Simulation summary

- YScTa2O8 (yttrium scandium tantalum oxide) (P2), -0.8% (001) biaxial strain: DFT (PBE) (remark: doubtful) me* 1.70 m0
- Ca-Mg compound CaMg (Pm-3m): MACE-MPA-0 (machine-learned potential) total-energy difference E − E(ordered R-3m) -137.8 meV/atom
- cubic cesium lead fluoride (Pm-3m): DFT (PBEsol) volume 22.2 Å^3/atom [experiment: volume 21.77 Å³/atom (diffraction)]
- WSnS4 (tungsten tin sulfide) (P-6m2): PBE+D3(BJ) density 6.110 g/cm³, average nearest-neighbor distance 2.500 Å, unit-cell edge length a 3.361 Å, lattice parameter c 11.97 Å, ⟨d⟩ from the Sn site to its 6 NNs 2.544 Å
- copper indium oxide (R3m): DFT (PBEsol) (remark: without LO-TO splitting) ω_max(Γ) 446 1/cm [experiment: CuInO2 (3-layer polytype, R-3m): highest zone-centre phonon 678 cm⁻¹ (powder, Raman)]
- Ni3Pd (Pmmn): DFT (PBEsol) (remark: doubtful: it includes the strain energy of another functional's geometry) relative total energy (Fm-3m phase taken as zero) -76.60 meV/atom
- KLaZr2O6 (Pmm2): mBJ (remark: doubtful) harmonic average of the effective mass of holes over crystal directions 2.381 m0
- cubic TiS2 (Fd-3m): DFT-LDA shear modulus (VRH average) 34.37 GPa, E_Hill 87.10 GPa, elastic stiffness constant C11 95.34 GPa, elastic stiffness constant C12 45.77 GPa, elastic stiffness constant C44 42.79 GPa, ν (Hill average) 0.267